Simulation summary

| compound | symmetry | system | functional | remark | result | expt. |
|---|---|---|---|---|---|---|
| TiMgLi2O3 | R3m, rhombohedral | - | r²SCAN | - | max. atomic moment 1.08 μ_B; magnetization 0.00 T; lowest energy among non-FM spin configurations, referenced to FM -129 meV per magnetic atom | - |
| MgHgIn | P4mm | wavelength: 300, thickness: 10 | PBEsol | - | CIE 1976 colour parameter b* 0.00; chroma √(a*² + b*²) 1; flat-surface absorptance averaged over the solar spectrum 11 %; daylight transmittance at a film thickness of 10 nm 18 %; spectral bandwidth of optical hyperbolicity 0.00 eV; reflectivity difference ΔR between polarisations at λ = 300 nm 4 points | - |
| MgKP | P4/nmm, tetragonal | carriers: electrons | PBEsol, with HSE06's band energies | - | mobility of electrons along the most favourable axis, calculated with full matrix elements 230 cm²/(V s); μ_e ⊥ c (tetragonal, trigonal or hexagonal) 230 cm²/(V s); electron mobility along the c axis of a tetragonal, trigonal or hexagonal crystal 180 cm²/(V s); μ(m*_DOS/m_0)^(3/2) for electrons 23 cm²/(V s); momentum relaxation time τ_m of electrons 29 fs; magnitude of the thermoelectric power α for electron doping of 10¹⁸ cm⁻³ within that model 270 μV K⁻¹ | - |
| Cs2SbBr4 | I4/mmm, tetragonal | - | r2SCAN+rVV10 | - | lowest of the three principal plasma energies 0.06 eV; flat-surface absorptance averaged over the solar spectrum 48 %; localized surface plasmon resonance quality factor −ε_1/ε_2 at 633 nm 0.00; optical reflectivity at a wavelength of 633 nm 62 % | - |
| WSr2O5 | Pna21, orthorhombic | - | r²SCAN | without LO-TO splitting | highest-frequency Γ mode without LO–TO splitting 869 1/cm | - |
| RhCuBa2N2 | C2/c, monoclinic | - | r²SCAN | - | net magnetization 0.00 μB per atom | - |
| AuLuTe2 | P-421m, tetragonal | - | r²SCAN | - | high-frequency dielectric constant 13.10 | - |
| dolomite-type barium titanium borate | - | - | r²SCAN | - | VB1–VB2 splitting at the VBM 0.38 eV; smallest splitting between the lowest and next conduction bands near the conduction band minimum 0.25 eV; minimum energy spacing between the highest and second-highest valence bands near the band edge 0.23 eV; absolute CBM offset between spin channels 0.00 eV; abs(E_v↑ − E_v↓) 0.00 eV; heavier-carrier mean m* 2.65 m_e | - |
| IrMg2H4 | I4/mmm, tetragonal | - | r²SCAN | - | formation energy per atom -0.43 eV atom⁻¹ | - |
| Bi3Ba2 | Immm, orthorhombic | - | r2SCAN+rVV10 | - | volume per atom 38.5 Å^3/atom | volume = 38.43 Å³/atom (293 K, diffraction) |
| Mg2LuS3 | C2/m, monoclinic | - | r²SCAN | - | calculated band gap 0.00 eV | - |
| Al2Cu2Ac | I4/mmm, tetragonal | - | r²SCAN | - | flat-surface absorptance averaged over the solar spectrum 37 %; localized surface plasmon resonance quality factor −ε_1/ε_2 at 555 nm 0.05; optical reflectivity at a wavelength of 555 nm 52 %; daylight transmittance at a film thickness of 10 nm 27 %; reflectivity difference ΔR between polarisations at λ = 555 nm 15 points; ω_p,mid/ω_p,max (principal values) 1 | - |
| Zn2SrO3 | Cmc21, orthorhombic | - | r²SCAN | - | formation energy per atom -2.07 eV atom⁻¹ | - |
| Sn2BaLi | Cmcm, orthorhombic | - | r²SCAN | - | min ω_opt(Γ) 3 1/cm; maximum phonon frequency ω_max at the Gamma point (no NAC) 356 1/cm | - |
| KNaPb2O3 | P2221 | - | HSE06 with spin-orbit coupling | - | Rashba spin-orbit coupling parameter at the top of the valence band in HSE06 0.35 eV Å; overall proportion of CBM spin polarization along one axis from HSE06 38 %; E_g^dir − E_g (HSE06+SOC) 0.01 eV; HSE06-calculated overall uniaxial share of spin polarisation at the valence band edge 42 %; valence-band-edge valley splitting calculated with HSE06 0.000 meV | - |
| Au2ThSi2 | I4/mmm, tetragonal | - | r²SCAN | - | volume per atom 19.2 Å^3/atom | - |